DFT results

When MnCoNi2 (space group Pmm2) (-3% biaxial strain in the (001) plane) is calculated with MEAM (force field), the strain energy E<sub>s</sub> is 15.49 meV atom⁻¹ and the average of the two in-plane principal stresses (tension taken as positive) is -7.681 GPa.

When WTa<sub>5</sub>Cr<sub>2</sub>N<sub>8</sub> (space group C2/m, no. 12) is calculated with r2SCAN (remark: doubtful: the run may have ended in a false, metastable or unconverged electronic or spin state), the largest atomic spin magnetic moment is 0.000 μ_B.

We ran r2SCAN on a 2D sheet of GeSb<sub>2</sub>S<sub>4</sub> (biaxial in-plane strain ε = +1%) (remark: doubtful) and found that its CBM depth below vacuum is 5.0 eV.

When GaAlSe<sub>3</sub> (space group C2/m, no. 12) (+1% biaxial strain parallel to (001)) is calculated with PET-OMat-S (machine-learned potential), the V/N is 23 Å3/atom.

We ran PBEsol on SiC (space group C2/m) and found that its a is 13.62 angstrom, its b is 2.804 angstrom, its c is 11.00 angstrom, its density ρ is 3.086 g/cm³, its mean distance to the closest neighbouring atom is 1.772 angstrom and its β angle of the conventional unit cell is 124.7 deg. Measurements on SiC (phase not stated) find a density of 3.2 g/cm³ (fiber).

When CaCuSnO<sub>4</sub> (space group I4mm, no. 107) (P = 3 GPa) is calculated with MACE-MPA-0 (machine-learned potential), the V/N is 12 Å3/atom.

We ran PBEsol on VCoSi (space group Pnma) (+3% biaxial strain in the (001) plane) and found that its strain energy E<sub>s</sub> is 24.47 meV atom⁻¹ and its average of the two in-plane principal stresses (tension taken as positive) is 10.71 GPa.

When Au<sub>2</sub>ZnSiS<sub>4</sub> (space group I-42m, no. 121) (P = 6 GPa) is calculated with r2SCAN, the calculated E<sub>g</sub> is 1.0 eV.

When P<sub>2</sub>TaOsO<sub>8</sub> (space group I-4, no. 82) is calculated with PBE (remark: doubtful), the E<sub>f</sub> is -1.4 eV per atom.

We ran optB88-vdW on Co<sub>3</sub>NiGeSi<sub>3</sub> (space group Pm, no. 6) and found that its density of states within about 0.2 eV of the Fermi energy is 0.426 states/eV per atom.

We ran PBEsol on Ga<sub>4</sub>AsN<sub>3</sub> (space group P-43m, no. 215) (remark: without LO-TO splitting) and found that its maximum zone-center phonon frequency (no LO-TO splitting) is 517 1/cm.

When rock-salt InN (space group Fm-3m) is calculated with TPSS, the V/N is 13 Å3/atom. When InN (P63mc) is measured, the volume is 15.39 Å³/atom (diffraction).

We ran PBEsol on Ce<sub>2</sub>HfO<sub>6</sub> (space group I4/mmm, no. 139) and found that its V/N is 12 Å3/atom.

When PbO (lead(II) oxide) (space group Pmn2<sub>1</sub>, no. 31) is calculated with PBE0, the calculated E<sub>g</sub> is 3.3 eV. In experiments on PbO (α-PbO litharge, tetragonal, P4/nmm), the band gap is 1.92 eV.

When cubic barium ruthenate is calculated with HSE06, the net magnetic moment μ is 0.4 μB per atom. When BaRuO3 (Pm-3m) is measured, the saturation moment per atom is 0.16 μB (3C cubic perovskite).

When ZrSiC<sub>2</sub> (space group P6<sub>3</sub>mc, no. 186) is calculated with r²SCAN+rVV10, the E<sub>f</sub> is -0.1 eV per atom.